DFT results

1. In2GaAlAs4 (R3m): PET-OMAD-S (machine-learned potential) (remark: without LO-TO splitting) highest-frequency Γ mode without LO–TO splitting 351 cm^-1
2. IrNi4Zn5 (P4/mmm): DFT (PBEsol) lowest ω_opt(Γ) (< 0 if imaginary) 71.72 cm^-1
3. Mg2Hg4TeSe5 (Cm): PET-OMat-S (machine-learned potential) incompressibility 40 GPa
4. SrHfPt (P4/nmm): DFT (r2SCAN) formation energy per atom -0.8 eV/atom
5. TaSi (I41md), on the lattice of TaAs: HSE12s near-Fermi-level density of states (DOS, window half-width ≈ 0.2 eV) 0.708 states/eV per atom, Fermi-surface average of vF 2.682 10⁵ m/s
6. Pd10ZnCd (C2/m): DFT (PBEsol) elastic Debye temperature θD 298.0 K
7. NbNi2Al (P4/mmm), keeping the NbPd2Al lattice: DFT (PBEsol) intrinsic resistivity at 300 K 25 micro-ohm cm
8. KLiCu2Br4 (I222), under uniaxial strain of -1% in the [010] direction: CHGNet 0.3.0 (machine-learned potential) energy relative to the unstrained structure 0.106 meV atom⁻¹, σ_uniaxial (tensile > 0) -0.124 GPa
9. LiRhSe2 (P-3m1): HSEsol theoretical Eg (direct) 1.513 eV
10. HfZnIn2 (P4/mmm): PET-OMAD-S (machine-learned potential) mean atomic volume 19 A^3/atom
11. Ag2BiAsO6 (C2): hybrid DFT (HSE06) mean atomic volume 14 A^3/atom
12. As4Se3Te3 (Cm), -2% biaxial strain in the (100) plane: GW (G₀W₀@r2SCAN) theoretical Eg (direct) 0.803 eV
13. Zr2RuGe (P2_1/m): SevenNet-0 (machine-learned potential) G_VRH 23.70 GPa, aggregate Young's modulus Y (VRH) 66.83 GPa, Hill-averaged Poisson ratio 0.410, polycrystalline P-wave velocity 4.465 km s⁻¹, speed of sound (shear waves, polycrystal) 1.747 km s⁻¹, elastic Debye temperature θD 220.8 K
14. Zr2Al3 (P4/m): DFT (r2SCAN) phonon contribution to the basal-plane electrical resistivity at 300 K 29.46 micro-ohm cm, 300 K lattice-scattering resistivity along c 42.85 micro-ohm cm, electron-phonon coupling constant λ 0.336, mean free path le of conduction electrons at 300 K 6.019 nm
15. MnSi2 (P4/mmm): hybrid DFT (HSE06) net magnetic moment μ 0.3 μ_B/atom
16. Zn2Cd4SeTe5 (P3m1), +3% biaxial strain in the (0001) plane, other dimensions held: GLLB-SC theoretical Eg (direct) 0.978 eV
17. GeSb2S2Te2 (R3m), [11-20], [0001] shear strain component = +3.6%: rVV10 lowest ω_opt(Γ) (< 0 if imaginary) 22.11 cm^-1
18. TiMn2Ga (Fm-3m), (001) plane strained biaxially by -1.2%: DFT (r2SCAN) (remark: doubtful) calculated density 6.700 g/cm3, average nearest-neighbor distance ⟨dNN⟩ 2.636 Å, distance from gallium to the closest atom in its first coordination shell 2.636 Å, maximum first-shell Ga–neighbour separation r_max 2.636 Å, out-of-plane strain normal to (001) 1.368 %
19. ordered Sn0.8Ge0.2Se (I4): DFT (r2SCAN) (remark: without LO-TO splitting) highest-frequency Γ mode without LO–TO splitting 166 cm^-1
20. TlAlS2 (I-4m2), keeping the KAlS2 lattice: hybrid DFT (HSE06) theoretical band-gap energy 2.3 eV
21. eta-Hf3N2 (R-3m), at 4.5 GPa: rMS-RPBEl near-Fermi-level density of states (DOS, window half-width ≈ 0.2 eV) 0.291 states/eV per atom
22. CdSiBi2 (I-42d), +1% uniaxial strain along [100]: DFT-LDA energy relative to the unstrained structure 0.362 meV atom⁻¹, σ_uniaxial (tensile > 0) 0.374 GPa
23. Li2CdSnS4 (I-42m), (001) plane strained biaxially by +3%: DFT (r2SCAN) (remark: without LO-TO splitting) highest-frequency Γ mode without LO–TO splitting 372 cm^-1
24. TiNbC (R3m): optB88-vdW near-Fermi-level density of states (DOS, window half-width ≈ 0.2 eV) 0.795 states/eV per atom, Fermi-surface average of vF 3.072 10⁵ m/s
25. YVO4 (I4_1/amd): DFT (PBEsol) stiffness matrix element C44 45.87 GPa, Hill-averaged Poisson ratio 0.337, polycrystalline P-wave velocity 6.927 km s⁻¹, speed of sound (shear waves, polycrystal) 3.438 km s⁻¹, elastic Debye temperature θD 486.7 K [experimental value: C44 48.2 GPa (zircon, 300 K, ultrasonic); YVO4 (I41/amd): Poisson's ratio 0.33 (single crystal, Nd-doped)]
26. Ba3CaSi8 (R32): HISS me* 0.40 m_0
27. Hf3Ru3BP2 (P-62m): DFT (PBEsol) mean atomic volume 14 A^3/atom
28. BaZnTe2O7 (Ama2), -2% biaxial strain in the (001) plane: DFT (PBEsol) energy relative to the unstrained structure 7.041 meV atom⁻¹, average in-plane stress (σxx + σyy)/2 (tensile > 0) -4.107 GPa
29. Hg4SnPb3S4 (P3m1): DFT (PBEsol) mean atomic volume 26 A^3/atom
30. CdS (R3m): DFT (r2SCAN) (remark: without LO-TO splitting) highest-frequency Γ mode without LO–TO splitting 295 cm^-1 [experimental value: CdS (F-43m): highest zone-centre phonon 246 cm⁻¹ (film, 4.1 nm, 100 K, in situ resonant Raman)]
31. TiTeSe2S2 (P-1), keeping the HfTeSe2S2 lattice: rVV10 theoretical Eg (direct) 0.212 eV
32. CrAs2 (Pnnm): DFT (r2SCAN) (remark: not the ground state; doubtful: it relaxed to a cell whose proportions differ from the given one's by over 8%) G_VRH 58.96 GPa, aggregate Young's modulus Y (VRH) 143.9 GPa, largest local spin magnetic moment μ_spin 2.901 μ_B, Hill-averaged Poisson ratio 0.220, polycrystalline P-wave velocity 5.191 km s⁻¹, speed of sound (shear waves, polycrystal) 3.110 km s⁻¹